Simulation summary

| Formula | Symmetry | System | Method | Remark | Result | measured |
|---|---|---|---|---|---|---|
| MgY4Zn2Al | R-3m | (10-10) surface, 7.3 Å film | DFT-HSE06 | - | work function 3.33 eV | - |
| TaV$_2$Ga | P4/mmm | Sn on the Ga site (Sn$_{\mathrm{Ga}}$), 25% Sn | DFT (LDA) | - | DOS within ~0.4 eV of E$_F$ 0.916 states/eV per atom | - |
| SrAuSi | P6$_3$/mmc | - | MS1 | doubtful | DOS within ~0.4 eV of E$_F$ 0.530 states/eV per atom | - |
| LaO$_3$ | Cmcm | (001) surface, 10.4 Å film | DFT-PBEsol | - | work function 4.56 eV | - |
| Y3Ni2CuAl3 | P-62m | (10-10) surface, 18.1 Å film | DFT-r2SCAN | - | nearest-neighbor distance averaged over all atoms 2.666 Å; geometric slab thickness excluding atomic radii 16.75 Å; closest atom–atom distance 2.512 Å | - |
| In2GaAl2As5 | Imm2 | neutral Li interstitial, 30-atom cell | DFT-r2SCAN | - | largest host-atom relaxation distance 0.085 Å | - |
| Cu$_2$SiGeO$_6$ | Pmm2 | - | MACE-MPA-0 (machine-learned potential) | doubtful: it includes the strain energy of another functional's geometry | ΔH$_f$ -1.63 eV per atom | - |
| VMnAl$_2$ | - | film with its surfaces parallel to the (110) planes, about 12 Å thick, with In for the outermost Al | DFT-r2SCAN | doubtful | DOS within ~0.2 eV of E$_F$ 0.381 states/eV per atom; spin polarisation of the electronic states near the Fermi level -19.75 %; max. atomic spin moment m$_s$ 3.394 μB | - |
| orthorhombic perovskite LuCoO$_3$ | - | - | DFT-PBEsol | - | cell volume per atom 9.8 A^3/atom | volume = 10.01 Å³/atom (diffraction) |
| BaPd$_2$Sb$_2$ | P4/nmm | (100) surface, 4.7 Å film | HSE12s | - | DOS within ~0.2 eV of E$_F$ 0.369 states/eV per atom | - |
| UCuAs2 | P4/nmm | (100) surface, 7.8 Å film | DFT-PBEsol | - | total magnetic moment per atom 0.49 Bohr magnetons per atom | - |
| 4H-Ag | - | substitutional Si atom (Si$_{\mathrm{Ag}}$) (site 1 of 2), 1 in 36 | DFT-r2SCAN | - | DOS within ~0.4 eV of E$_F$ 0.262 states/eV per atom | - |
| YCo2Ga2 | P4/nmm | - | MACE-MPA-0 (machine-learned potential) | - | ΔH$_f$ -0.41 eV per atom | - |
| ZnAs$_2$ | P2$_1$/c | Al on the Zn site (Al$_{\mathrm{Zn}}$) (site 1 of 2), 1 in 16 | DFT-r2SCAN | - | cell length a 9.243 Å; unit-cell edge length b 7.684 Å; c 8.084 Å; average distance from the dopant site to its 4 nearest neighbors 2.471 Å; volumetric strain based on volume per atom 0.420 % | - |
| Sc8CAs3S3 | R-3m | Ge substituting for As, 1 in 6 | vdW-DF-cx | - | DOS within ~0.4 eV of E$_F$ 0.522 states/eV per atom | - |
| In3Al3As2Sb4 | Cm | neutral Al vacancy (next to 1 As and 3 Sb), 36-atom cell, from the pure elements | DFT-PBEsol | doubtful: it relaxed to a cell whose proportions differ from the given one's by over 8% | E$_f$ 1.36 eV | - |
| MgCd$_3$Se$_2$Te$_2$ | Cm | - | DFT-PBEsol | - | v$_t$ (polycrystal) 1.648 km s⁻¹; Debye temperature derived from elastic moduli 176.5 K | - |
| Zr2NiZn3 | P63/mmc | (10-10) surface, 8.8 Å film | DFT-r2SCAN | - | work function 3.61 eV | - |
| ZrF4 | Ccce | sheet, 3 layers | EV93 | - | ionisation energy 9.34 eV | - |
| K$_2$MnI$_5$ | I4mm | - | DFT-HSE06 | - | cell volume per atom 44.5 A^3/atom | - |
| HfAsP | P4/nmm | (100) surface, 7.2 Å film | DFT-HSE06 | - | computed E$_g$ 0.00 eV | - |
| Cs$_2$PoCl$_2$Br$_4$ | I4/mmm | - | DFT-PBEsol | - | CBM effective mass 0.46 m₀ | - |
| Rh$_4$Co | R$\bar{3}$m | - | DFT-r2SCAN | - | DOS within ~0.2 eV of E$_F$ 1.229 states/eV per atom; spin polarisation of the electronic states near the Fermi level -12.53 %; max. atomic spin moment m$_s$ 2.152 μB | - |
| TiNbVSn | F-43m | - | SevenNet-l3i5 (machine-learned potential) | without LO-TO splitting | highest optical phonon frequency at Γ 233 1/cm | - |